Calculated properties

Task: estimate the r2SCAN+rVV10 result for NiAs-type VTe.
Answer: computed E_g^dir 0.49 eV

Q: What does HSE06 give for Si2C2O3F6 [P321]?
A: The computed E_g^dir is 8.06 eV.

Measurements on Ge (P43212) find a density of 5880 kg/m³ (γ, tP12, metastable, decompressed from high pressure).
Q: What does HSE06 give for ST12 Ge?
A: The computed E_g^dir is 0.97 eV, the computed band gap with SOC is 0.93 eV, the density is 5.81 g/cm³ and the E_hull (compound itself excluded from the hull) is 167 meV per atom.

Q: What does r2SCANh give for SrAg7FeV7F48 [Cm, no. 8]?
A: The computed E_g^dir is 0.38 eV, the density is 3.76 g/cm³ and the E_hull (compound itself excluded from the hull) is 25 meV per atom.

Task: estimate the r2SCAN result for Cd2OsO6 [P4_2/mnm, no. 136].
Answer: computed E_g^dir 0.63 eV

Q: What does r2SCAN0 give for Li2Y(BH4)S2 [P3, no. 143]?
A: The computed E_g^dir is 5.22 eV, the density is 2.41 g/cm³ and the E_hull (compound itself excluded from the hull) is 28 meV per atom.

Q: What does HSE06 give for NaMgAlH6 [P-31c, no. 163]?
A: The computed E_g^dir is 4.77 eV.

Q: What does HSE06 give for LiZnGaSi3S3 [C2/m, no. 12]?
A: The computed E_g^dir is 1.36 eV.

Q: What does HSE06 give for Zn2ZrON2 [P63mc]?
A: The computed E_g^dir is 2.75 eV, the computed band gap with SOC is 2.73 eV, the density is 6.04 g/cm³ and the E_hull (compound itself excluded from the hull) is 58 meV per atom.

Q: What does HSE06 give for Sr3AlN3 [Cmce]?
A: The computed E_g^dir is 2.34 eV and the computed band gap with SOC is 2.34 eV.

Task: estimate the r2SCAN result for Li6YSb3 [R-3m, no. 166].
Answer: computed E_g^dir 1.24 eV

Q: What does HSE06 give for Ni3Al4O9 [Cm, no. 8]?
A: The computed E_g^dir is 4.87 eV.

Q: What does r2SCAN+rVV10 give for Y2Sn3Te6 [C2/m, no. 12]?
A: The computed E_g^dir is 1.03 eV.

Q: What does r2SCAN give for Ho2MgHfO6 [P21/c] (remark: 4f levels left out)?
A: The computed E_g^dir is 5.68 eV.

Task: estimate the HSE06 result for Sr(NO3)2 [P2_1/c, no. 14].
Answer: computed E_g^dir 5.63 eV

Task: estimate the HSE06 result for ThZrO4 [C2/c].
Answer: computed E_g^dir 6.16 eV

Task: estimate the r2SCAN result for Y2Mg2B2N5Cl [R-3m, no. 166].
Answer: computed E_g^dir 2.59 eV

Experiment gives Sr3(PO4)2 (R-3m) a density of 4.53 g/cm³ (trigonal).
Q: What does HSE06 give for α-Sr3(PO4)2?
A: The computed E_g^dir is 7.57 eV, the computed band gap with SOC is 7.39 eV, the density is 4.49 g/cm³ and the E_hull (compound itself excluded from the hull) is -27 meV per atom.

Q: What does HSE06 give for Rb3HoO3 [C2/m] (remark: 4f levels left out)?
A: The computed E_g^dir is 3.45 eV.

Task: estimate the HSE06 result for KNdTeSe [R3m] (remark: 4f levels left out).
Answer: computed E_g^dir 2.78 eV and computed band gap with SOC 1.78 eV

Q: What does HSE06 give for GdTeBr [Pnma, no. 62]?
A: The computed E_g^dir is 2.86 eV.

Task: estimate the HSE06 result for Ca3UO4(CO3)2 [P2_1/c, no. 14].
Answer: computed E_g^dir 3.91 eV, density 4.57 g/cm³ and E_hull (compound itself excluded from the hull) 26 meV per atom

Task: estimate the HSE06 result for In3W2Se7 [P-6].
Answer: computed E_g^dir 1.70 eV and computed band gap with SOC 1.37 eV

Q: What does HSE06 give for Li4V2O7 [P2_12_12_1, no. 19]?
A: The computed E_g^dir is 5.16 eV.

Measurements on Cs0.5Rb0.5SnI3 (alloy, Pnma) find a band gap of 1.5 eV (film, photoluminescence peak).
Q: What does r2SCAN+rVV10 give for CsRbSn2I6 [Pmn2_1, no. 31]?
A: The computed E_g^dir is 1.10 eV.

Task: estimate the r2SCANh result for Ba23AgW7TcO48 [R3, no. 146].
Answer: computed E_g^dir 2.21 eV, computed band gap with SOC 2.15 eV, density 6.88 g/cm³ and E_hull (compound itself excluded from the hull) 22 meV per atom

Q: What does HSE06 give for RbAl3SnAs4 [P3m1, no. 156]?
A: The computed E_g^dir is 1.62 eV.

Q: What does HSE06 give for Li4CdZnIn4Se4S6 [Pmc2_1, no. 26]?
A: The computed E_g^dir is 2.08 eV.

Q: What does HSE06 give for Ba6Sr3In2As6Te3 [Aem2, no. 39]?
A: The computed E_g^dir is 1.36 eV and the computed band gap with SOC is 1.27 eV.

Task: estimate the HSE06 result for CsTaWO6 [P4_122, no. 91].
Answer: computed E_g^dir 4.46 eV

Task: estimate the HSE06 result for Na3SbO4 [P2/c, no. 13].
Answer: computed E_g^dir 4.22 eV and computed band gap with SOC 4.22 eV

Q: What does HSE06 give for AgMg2GaSe4 [Pmn2_1, no. 31]?
A: The computed E_g^dir is 2.60 eV and the computed band gap with SOC is 2.51 eV.